We ran PBE on strontium selenate [P21/c] and found that its volume is 15.3 Å³ per atom. When it is measured, the volume is 14.52 Å³/atom (diffraction).

We ran r2SCANh on orthorhombic lead chloride (cell and ions relaxed in r2SCAN+rVV10) and found that its computed least direct gap is 5.04 eV. In the lab, it shows a band gap of 4.88 eV (orthorhombic, 298 K).

When B33 HfPt is calculated with vdW-DF3-opt2, the lattice constant a is 3.374 Å, the lattice constant b is 10.281 Å and the lattice constant c is 4.275 Å.

When wurtzite indium nitride is calculated with r2SCAN0, the isotropic shear modulus is 63.4 GPa, the isotropic Young's modulus is 167 GPa, the isotropic Poisson's ratio is 0.320, the elastic constant C11 is 249 GPa, the elastic constant C12 is 122 GPa and the elastic constant C13 is 102 GPa. Experiment gives it a C12 of 104 GPa (298 K). Experiment gives InN (P63mc) a C11 of 225 GPa (film, grazing-incidence inelastic x-ray scattering) and a C13 of 108 GPa (film, grazing-incidence inelastic x-ray scattering).